Formula & Symmetry & System & experimental value & Method & Remark & Result \\
\hline
Al$_2$B$_2$N$_3$Sb & Amm2, orthorhombic & pressure: 2 GPa & - & PBEsol & - & longest B–neighbour distance in the first coordination sphere 1.456 Å; volume change -2.552 % \\
Na$_2$SnWO$_6$ & R$\bar{3}$, rhombohedral & - & - & PET-OMat-S (machine-learned potential) & - & G$_{Hill}$ 63.59 GPa; Young's modulus E in the Hill approximation 165.2 GPa; Voigt-Reuss-Hill Poisson ratio ν$_{VRH}$ 0.299; longitudinal wave speed c$_L$ in a polycrystal 6.049 km/s; isotropic aggregate V$_S$ 3.241 km/s; elastic-constant Debye temperature T$_D$ 468.2 K \\
hafnium carbide (HfC) & Fm$\bar{3}$m, cubic & in the TiC lattice & - & LDA & - & electronic density of states near the Fermi level (within about 0.2 eV) 0.128 states/eV per atom \\
HgLi$_3$ & I4/mmm, tetragonal & - & - & r2SCAN & - & formation enthalpy -0.30 eV/atom \\
InBP$_2$ & P$\bar{4}$m2, tetragonal & under biaxial strain of +4.5% in the (001) plane & - & optB86b-vdW & - & electronic density of states near the Fermi level (within about 0.2 eV) 0.067 states/eV per atom \\
W$_2$MoCrN$_4$ & Cm, monoclinic & (100) in-plane biaxial strain of +1.5%, no out-of-plane cell relaxation & - & PBEsol & doubtful & electronic density of states near the Fermi level (within about 0.2 eV) 0.517 states/eV per atom \\
cubic boron arsenide & - & - & volume = 13.63 Å³/atom (diffraction) & r2SCAN & - & atomic volume 13.7 Å³/atom \\
SnTiO2Se & Pmm2 & - & - & revPBE & doubtful: it relaxed to a cell whose proportions differ from the given one's by over 8% & atomic volume 19.9 Å³/atom \\
phosphorus (P) & - & atomically thin sheet & - & vdW-DF-C09 & - & VBM depth below vacuum 4.99 eV \\
SnGeInSb$_3$Te$_8$ & Pm, monoclinic & in the SnGeBiSb$_3$Te$_8$ lattice & - & r2SCAN & - & mean nearest-neighbour distance 2.959 Å; In-site bond length averaged over the 6 nearest neighbours 3.083 Å \\
CdCoSe$_2$ & Cm, monoclinic & - & - & LDA & - & computed band gap 0.00 eV \\
Si$_5$Ge$_7$ & Cm, monoclinic & pressure: 3 GPa & - & PBEsol & - & atomic volume 20.9 Å³/atom \\